{"formula": "La3Pd4Zn4 (011)", "sg": "Immm", "xc": "DFT-r2SCAN", "WF [eV]": 2.98}
{"formula": "VRh2Be", "sg": "Fm-3m", "xc": "DFT-r2SCAN", "calculated density [g/cm3]": 9.00, "energy above the lowest-energy combination of other phases [meV per atom]": 69, "atomization energy per atom [eV atom⁻¹]": 5.37, "DOS at E_F [per eV per atom]": 0.99}
{"formula": "Zr3Pd4", "sg": "R-3", "xc": "r²SCAN+rVV10", "formation energy per atom [eV atom⁻¹]": -0.71}
{"formula": "Y7AlCr8Te8O48 (1-101)", "sg": "P-1", "xc": "r²SCAN+U", "remark": "may be polar", "specific surface energy [J/m^2]": 1.24}
{"formula": "Rb3LaSb2O6", "sg": "P-3m1", "xc": "DFT-HSE06", "calculated band-gap energy [eV]": 4.03}
{"formula": "C6O2N4F6", "sg": "P21/c", "xc": "r²SCAN+rVV10", "V/N [A^3/atom]": 11.6}
{"formula": "Rb4HgSe3", "sg": "Cc", "xc": "r²SCAN+rVV10", "V/N [A^3/atom]": 36.9}
{"formula": "La2N (10-14)", "sg": "R-3m", "xc": "DFT-r2SCAN", "WF [eV]": 2.66}
{"formula": "CaAl2Si2-type BaMg2As2", "sg": "P-3m1", "xc": "r²SCAN+rVV10", "shear modulus μ [GPa]": 37, "E-modulus [GPa]": 90}
{"formula": "La2Al3", "sg": "Cmce", "xc": "DFT-r2SCAN", "minimum anti-site pair energy [eV]": 2.65}
{"formula": "CoP3", "sg": "Im-3", "xc": "r²SCANh", "V/N [A^3/atom]": 14.1, "expt.": "volume 14.33 Å³/atom (diffraction)"}
{"formula": "La6Ir3Pd", "sg": "Amm2", "xc": "DFT-r2SCAN", "V/N [A^3/atom]": 26.4}
{"formula": "NaRh2O4", "sg": "Pnma", "xc": "DFT-r2SCAN", "remark": "the magnetic order is undecided", "magnetic moment per atom [μB/atom]": 0.14}
{"formula": "Sr2Mg12Pt7", "sg": "P-6", "case": "neutral Vac_Mg center", "xc": "DFT-r2SCAN", "change in total supercell magnetisation on introducing a vacancy [Bohr magnetons]": 0.00}
{"formula": "Zn12TiGe5O24 (10-2)", "sg": "P1", "xc": "DFT-r2SCAN", "specific surface energy [J/m^2]": 1.14}
{"formula": "Ni2SnSe3 (10-12)", "sg": "P-3m1", "xc": "r²SCAN+rVV10", "specific surface energy [J/m^2]": 0.61}
{"formula": "Be8Si8Sb15P", "sg": "C2", "xc": "HSEsol", "formation energy per atom [eV atom⁻¹]": 0.00}
{"formula": "V3N2", "sg": "R-3c", "case": "(11-23) surface", "xc": "RPBE", "ΔE_H (RPBE) [eV]": -0.59}
{"formula": "Cs3Au2Br11", "sg": "P2_1/c", "xc": "r²SCAN+rVV10", "shear modulus μ [GPa]": 5, "E-modulus [GPa]": 14}
{"formula": "InSbS3", "sg": "Pnma", "xc": "an optimally tuned hybrid (PBE-based)", "tuned short-range Hartree–Fock exchange fraction [%]": 23.6, "spread of the WF selected for tuning [Å²]": 2.61}
{"formula": "Cu6GaO8", "sg": "Fm-3m", "xc": "DFT-r2SCAN", "shear modulus μ [GPa]": 27, "E-modulus [GPa]": 78}
{"formula": "Bi2GeO5", "sg": "Cmc2_1", "case": "neutral Vac_Bi center", "xc": "DFT-r2SCAN", "change in total supercell magnetisation on introducing a vacancy [Bohr magnetons]": 1}
{"formula": "momoiite (Mn3V2Si3O12)", "xc": "r²SCAN+U", "formation energy per atom [eV atom⁻¹]": -2.66}
{"formula": "AsTeS2", "sg": "P1", "xc": "DFT-r2SCAN", "formation energy per atom [eV atom⁻¹]": -0.07}